Computed values

YCuTe₂ (#164)
functional: PBEsol
isotropic shear modulus μ (Hill approximation): 26.63 GPa
Hill Young's modulus EH: 70.06 GPa
stiffness matrix element C11: 95.99 GPa
stiffness matrix element C12: 38.10 GPa
stiffness matrix element C13: 46.02 GPa
stiffness matrix element C33: 124.7 GPa

Zr₇Au (#123)
functional: HSE12s
computed band-gap energy: 0.0 eV

NbMo₃ (#225)
functional: PBEsol
computed band-gap energy: 0.0 eV

MgNiO₂ (#47), ε_[001] = -3%, uniaxial
functional: r²SCAN
cell volume per atom: 9 Å³/atom

Al₃Ge (#225)
functional: r2SCAN+rVV10
remark: doubtful: the k-mesh, or the interpolation on it, may be too coarse
density of states within about 0.2 eV of the Fermi energy: 0.351 states/eV per atom
average Fermi velocity: 13.68 10⁵ m/s

In₂ScGaN₄ (#160), with the lattice vectors of Y₂ScGaN₄
functional: HSE06
computed smallest direct gap: 1.872 eV

RbPt2Se3 (R-3m)
functional: PBEsol
remark: doubtful
average high-frequency dielectric constant: 9.796
polarization-averaged long-wavelength refractive index: 3.130

CdScSbTe (#160)
functional: PBEsol
electron band mass: 0.48 m_e

K₂ZnSiTe₄ (#121)
functional: N12
electron band mass: 0.37 m_e

wurtzite CdTe (P63mc), +3% biaxial strain in the (11-20) plane, other dimensions held
functional: r²SCAN
remark: without LO-TO splitting
ω_max(Γ): 125 cm-1
measured: unstrained CdTe (F-43m): highest zone-centre phonon 141 cm⁻¹ (Raman scattering)

LiO₈ (#8), [010], [100] shear strain component = +3%
functional: PBEsol
remark: without LO-TO splitting
ω_max(Γ): 1508 cm-1

AuAlS₂ (#15), biaxial ε∥ = -1.5%, (001) plane
functional: PBEsol
remark: doubtful
static dielectric constant: 13

Ag₈Ga (#139)
functional: PBEsol
lowest optical-branch frequency at the BZ center (negative for an imaginary mode): 87.13 cm-1

RbSbF6 (R-3)
functional: SevenNet-l3i5 (machine-learned potential)
remark: doubtful: it relaxed to a cell whose proportions differ from the given one's by over 8%
lowest optical-branch frequency at the BZ center (negative for an imaginary mode): 50.96 cm-1

Sr₃TiAl₂O₉ (#164), biaxial ε∥ = -1%, (0001) plane
functional: HSE06
computed band-gap energy: 0.0 eV

Cu₄SnPbTe₆ (#8)
functional: PET-OMat-S (machine-learned potential)
compression modulus: 44 GPa

Na₂CdSe₂ (#156)
functional: SOGGA
computed smallest direct gap: 0.514 eV

gamma-germanium(IV) nitride (#227), ε_[111] = +1.5%, uniaxial
functional: PET-OMat-S (machine-learned potential)
cell volume per atom: 10 Å³/atom

Hf₂In₂N (#166)
functional: PBEsol
density of states within about 0.2 eV of the Fermi energy: 0.376 states/eV per atom
isotropic shear modulus μ (Hill approximation): 63.83 GPa
Hill Young's modulus EH: 162.7 GPa
stiffness matrix element C11: 224.2 GPa
stiffness matrix element C12: 52.26 GPa
stiffness matrix element C13: 75.37 GPa

Cu8Ga (I4/mmm), on the lattice of Pd8Ga
functional: PBEsol
lowest optical-branch frequency at the BZ center (negative for an imaginary mode): 79.44 cm-1

KErS₂ (#166)
functional: r²SCAN
remark: not the ground state
cell volume per atom: 25 Å³/atom
measured: volume 25.17 Å³/atom (296 K, diffraction)

TiIrPtFe (#47)
functional: PBEsol
E_f: -0.6 eV/atom

Nb2CrMn (Fm-3m)
functional: HSE06
E_f: 0.5 eV/atom

GaP (gallium(III) phosphide) (#187)
functional: HSE06
remark: doubtful: it includes the strain energy of another functional's geometry
total energy per atom referenced to the zinc-blende (B3) structure: 665.7 meV per atom

zinc-blende CdSe (F-43m), -1% uniaxial strain along [110]
functional: HSE06
computed band-gap energy: 1.5 eV
measured: unstrained CdSe (sphalerite, F-43m): band gap 1.7 eV (300 K, direct)

monoclinic CaGe₂O₅, biaxially strained by +2% in the (001) plane, cell otherwise fixed
functional: r²SCAN
remark: without LO-TO splitting
ω_max(Γ): 846 cm-1

Be₂Ge₂PAs₃ (#5)
functional: PBEsol+D3(BJ)
E_f: -0.2 eV/atom

Mg2Cd (C2/c)
functional: PET-OMAD-S (machine-learned potential)
cell volume per atom: 21 Å³/atom

MnRhPtGa (#216), with the lattice vectors of MnRhPtAl
functional: PBEsol
lowest optical-branch frequency at the BZ center (negative for an imaginary mode): 138.9 cm-1

NbTe₂Br₂ (#2)
functional: optB88-vdW
computed smallest direct gap: 0.501 eV

Hf2Ti2Se3S5 (P1)
functional: HISS
hole effective mass mh* harmonically averaged over directions: 0.289 m_e

MnGaF₆ (#148)
functional: r²SCAN
density of states within about 0.2 eV of the Fermi energy: 0.427 states/eV per atom
spin polarization P close to the Fermi level: 100 %
largest local magnetic moment (spin contribution): 3.540 Bohr magnetons